Task: estimate the HSE06 result for a free-standing 2D crystal of tungsten(IV) selenide (on the lattice of WS2).
Answer: theoretical VBM–CBM gap 2.0 eV

Task: estimate the PBE result for VWTaC$_{3}$ in P3m1, #156.
Answer: electronic density of states near the Fermi level (within about 0.2 eV) 0.481 states/eV per atom

Q: What does r2SCAN give for ordered Hf$_{0.6}$Zr$_{0.4}$C in C2/m, #12?
A: The theoretical VBM–CBM gap is 0.0 eV.

Q: What does PBEsol give for PbGeI$_{4}$ in C2/m, #12?
A: The theoretical VBM–CBM gap is 1.0 eV.

Task: estimate the PBEsol result for GaAl$_{5}$N$_{3}$P$_{3}$ in Cm, #8 (+1% biaxial strain in the (001) plane, other dimensions held).
Answer: theoretical VBM–CBM gap 0.4 eV

Task: estimate the GW (G₀W₀@PBE) result for ε-iron monosilicide (remark: doubtful: the step to a band edge, which was taken from another method's bands, may not hold here).
Answer: theoretical VBM–CBM gap 0.2 eV
Measurements on FeSi (P213) find a band gap of 0.06 eV (electrical transport).

Q: What does revPBE give for ordered Ga$_{1.5}$Al$_{0.5}$O$_{3}$ in Cm, #8 (-0.5% biaxial strain in the (010) plane) (remark: doubtful)?
A: The reciprocal of the direction-averaged inverse hole effective mass is 3.215 m₀.

Q: What does r2SCAN give for Ta$_{2}$Nb$_{2}$CN$_{3}$ in P-6m2, #187 (remark: doubtful: it includes the strain energy of another functional's geometry)?
A: The enthalpy of formation is -1.0 eV per atom.

Task: estimate the r2SCAN result for TiGeSi in Fdd2, #43.
Answer: volume 15 A^3/atom

Task: estimate the r2SCAN result for LiMg$_{2}$ in P6$_{3}$/mmc, #194 (-1% uniaxial strain along [0001]) (remark: doubtful).
Answer: electronic density of states near the Fermi level (within about 0.2 eV) 0.362 states/eV per atom

Q: What does vdW-DF-cx give for Ta$_{5}$VC$_{6}$ in P-3m1, #164 (+3% uniaxial strain along [11-20], other dimensions held)?
A: The electronic density of states near the Fermi level (within about 0.4 eV) is 0.381 states/eV per atom.

Q: What does revPBE give for LaLuO3 in P3m1?
A: The enthalpy of formation is -3.3 eV per atom.